Calculated properties

MoTl₂I₄Cl₂ (space group P-1) by r2SCAN+U+rVV10 → cell volume per atom 33.6 Å³ per atom
CuSiF6·4H2O (space group P21/c) by r2SCAN+U+rVV10 → cell volume per atom 8.6 Å³ per atom; vs experiment: volume = 8.87 Å³/atom (296 K, diffraction)
Ga₂PtRhTi₂ (space group P-6m2) by r²SCAN → cell volume per atom 15.0 Å³ per atom
C₁₈H₂₄CdN₁₀O₆ (space group P-1) by r2SCAN+rVV10 → cell volume per atom 9.1 Å³ per atom
FrAg2CuSe2 (space group C2/m) by r2SCAN+rVV10 → cell volume per atom 31.8 Å³ per atom
AuScSnS3 (space group Cmcm) by r²SCAN → cell volume per atom 22.4 Å³ per atom
Ni₂CsSe₃ (space group P-3m1) by r2SCAN+rVV10 → cell volume per atom 25.3 Å³ per atom
CeKBr₄ (space group C2/m) by r2SCAN+rVV10 → cell volume per atom 36.6 Å³ per atom
Zn₃PdLa₃ (space group Imm2) by r²SCAN → cell volume per atom 25.2 Å³ per atom
P₂Br₄ (space group P-1) by r2SCAN+rVV10 → cell volume per atom 30.6 Å³ per atom
SnAgMg₂ (space group P2₁/m) by r²SCAN → cell volume per atom 21.3 Å³ per atom
GaAu₃Sr (space group P6₃/mmc) by r²SCAN → cell volume per atom 22.0 Å³ per atom
GaRb₂CsO₃ (space group C2/m) by r²SCAN → cell volume per atom 21.2 Å³ per atom
MgRuP (space group P4/nmm) by r²SCAN → cell volume per atom 15.6 Å³ per atom
Zn₃Y₃Si (space group Imm2) by r²SCAN → cell volume per atom 22.0 Å³ per atom
Sn₅Bi₂S₈ (space group P-3m1) by r2SCAN+rVV10 → cell volume per atom 24.8 Å³ per atom
Cu₂TaTiGe₄ (space group P4mm) by r²SCAN → cell volume per atom 14.9 Å³ per atom
Ga₂CoZr (space group I4mm) by r²SCAN → cell volume per atom 15.1 Å³ per atom
IrNdSi (space group P2₁3) by r²SCAN → cell volume per atom 21.2 Å³ per atom
CuFeZr₆ (space group I4/mmm) by r²SCAN → cell volume per atom 19.9 Å³ per atom
TaMnFe4 (space group F-43m) by r²SCAN → cell volume per atom 13.0 Å³ per atom
Sc3Ru3Ge2P (space group P-62m) by r²SCAN → cell volume per atom 15.7 Å³ per atom
Ca₃N₂ (space group Pbcn) by r²SCAN → cell volume per atom 17.4 Å³ per atom
PtFe₃Ta₂ (space group P6₃/mmc) by r²SCAN → cell volume per atom 14.3 Å³ per atom